When Se (P3221) is measured, the volume is 26.10 Å³/atom (diffraction).
Task: estimate the PBE+D3(BJ) result for trigonal elemental selenium (remark: doubtful: it relaxed to a cell whose proportions differ from the given one's by over 8%).
Answer: mean atomic volume 24.4 Å3/atom

Task: estimate the GGA-PBE result for Cd3ZnSe2Te2 (P3m1) (-1.5% uniaxial strain along [0001]).
Answer: cell parameter a 4.468 Å, c 14.42 Å, theoretical density 5.434 g/cc, average nearest-neighbor distance ⟨dNN⟩ 2.671 Å, minimum first-shell distance around Zn 2.469 Å and longest Zn–neighbour distance in the first coordination sphere 2.655 Å

Task: estimate the PBEsol+D3(BJ) result for K2CuBiI6 (Fm-3m).
Answer: calculated band gap 0.25 eV

Q: What does SevenNet-0 (machine-learned potential) give for Co3Mo (#221) (remark: without LO-TO splitting)?
A: The highest optical phonon frequency at Γ is 226 cm⁻¹.

Task: estimate the PBE0 result for HfSiO4 (hafnium(IV) silicate) (#150).
Answer: calculated direct band gap 6.966 eV

Q: What does r2SCAN meta-GGA give for Na4SnS4 (sodium orthothiostannate) (#114) (-1% uniaxial deformation along [110])?
A: The electron effective mass is 0.36 m_e.

Task: estimate the r2SCAN meta-GGA result for high-temperature tetragonal lanthanum copper oxide (remark: doubtful: it includes the strain energy of another functional's geometry).
Answer: enthalpy of formation -2.89 eV/atom

Q: What does GGA-PBE give for ordered Hf0.5Ti0.5N (#5)?
A: The DOS within ~0.4 eV of EF is 0.389 states/eV per atom.

Task: estimate the DFT-LDA result for InKBr2 (#164).
Answer: calculated direct band gap 2.497 eV

Task: estimate the revPBE result for SnTi2CdO6 (#146).
Answer: calculated direct band gap 1.879 eV

Q: What does LAK give for ZnCo6GeC2 (#123) (remark: doubtful: it includes the strain energy of another functional's geometry)?
A: The enthalpy of formation is 0.39 eV/atom.

Task: estimate the RPBE result for TlKBr2 (#164).
Answer: mean atomic volume 42.3 Å3/atom

Task: estimate the GGA-PBE result for Ga2InAs3 (#8).
Answer: mean atomic volume 25.8 Å3/atom

Task: estimate the PW91 result for ordered Na0.5Li0.5NbO3 (#146) (+1.5% biaxial strain parallel to (0001), zero out-of-plane strain).
Answer: calculated band gap 3.09 eV

Task: estimate the GGA-PBE result for NbP (P-6m2).
Answer: DOS within ~0.2 eV of EF 0.267 states/eV per atom and mean magnitude of the group velocity on the Fermi surface 3.059 10⁵ m/s

Task: estimate the rigid-ion Morse (force field) result for TiSi2O6 (#5).
Answer: mean atomic volume 14.4 Å3/atom